* RbLaMo2O8 (P4/nnc): r²SCAN average volume per atom 16.4 Å³ per atom
* CuNiF6 (copper nickel fluoride) (No. 148): r2SCAN+U average volume per atom 11.2 Å³ per atom
* Rb2AgPS4 (P-1): r2SCAN+rVV10 average volume per atom 26.6 Å³ per atom
* PdCaP2O7 (No. 74): r²SCAN average volume per atom 12.6 Å³ per atom
* Ru2O2F3 (No. 15): r²SCAN average volume per atom 11.1 Å³ per atom
* Na3As (sodium arsenide) (No. 194): r²SCAN average volume per atom 24.7 Å³ per atom; vs measured: volume = 25.17 Å³/atom (diffraction)
* La2Bi2O7 (Fd-3m): r²SCAN average volume per atom 15.8 Å³ per atom
* BiLaCaSrO6 (No. 7): r²SCAN average volume per atom 14.9 Å³ per atom